Simulation summary

Formula & Space group & System & Theory & Remark & Result & observed \\
\hline
FeNiTe₂ & P3̄m1, #164 & biaxial ε∥ = -2.4%, (112̄0) plane & PBEsol & - & perpendicular strain ε⊥ along the (112̄0) normal 2.177 % & - \\
NbSTe & F4̄3m, #216 & - & PBEsol & - & calculated bandgap energy 0.0 eV & - \\
MoS₆Sn₂ & C2/m, #12 & biaxial ε∥ = -2.4%, (001) plane & HSE06 & - & net magnetization 0.2 μ_B/atom & - \\
AlGa₂LuO₆ & Cm, #8 & biaxial ε∥ = -1.5%, (001) plane & PBE & - & volume 11 Å³ per atom & - \\
Pt3Se4Te2 & P-3m1 & +1.5% biaxial strain in the (0001) plane & PBEsol & doubtful: the k-mesh, or the interpolation on it, may be too coarse & electronic DOS in a window of about ±0.2 eV centered on the Fermi energy 0.297 states/eV per atom & - \\
MnPd & Pm3̄m, #221 & - & PBE & not the ground state & volume 15 Å³ per atom & volume 15.63 Å³/atom (diffraction) \\
ordered Ge₀.₁₂₅Si₀.₈₇₅C & R3m, #160 & - & SevenNet-l3i5 (machine-learned potential) & - & frequency of the lowest Γ-point optical mode (negative values denote imaginary frequencies) 81.88 cm⁻¹ & - \\
O₈Si₃Zr & Pmmm, #47 & - & PBEsol & - & volume 9 Å³ per atom & - \\
ordered In₀.₄Al₀.₆As & C2, #5 & biaxial ε∥ = -2%, (001) plane & HSE06@PBE & - & calculated bandgap energy 1.6 eV & - \\
magnesia (MgO) & - & - & MACE-MPA-0 (machine-learned potential) & - & relative energy vs. the wurtzite polymorph -71.81 meV/atom & - \\
tungstic oxide (WO₃) & Cmcm, #63 & +3% shear, axes [001] and [100] & PBE & - & calculated bandgap energy 1.3 eV & unstrained WO3 (phase not stated): band gap 2.8 eV (indirect, approximate) \\
Hg4SSe3 & P3m1 & -2.4% biaxial strain in the (0001) plane & PBEsol & - & volume 27 Å³ per atom & - \\
ordered Al₁.₇₅Ga₀.₂₅NP & Pm, #6 & - & PBEsol & - & volume 15 Å³ per atom & - \\
CuGaOS & P3m1, #156 & - & MACE-MPA-0 (machine-learned potential) & - & incompressibility 81 GPa & - \\
Si5Ge3 & P-43m & -1.5% uniaxial strain along [110] & Tersoff (force field) & - & strain energy 2.120 meV/atom; uniaxial stress (+ tensile, − compressive) -2.156 GPa & - \\
Cu₂HfSb₄Sr & P4mm, #99 & - & PET-MAD-S 1.6 (machine-learned potential) & - & volume 23 Å³ per atom & - \\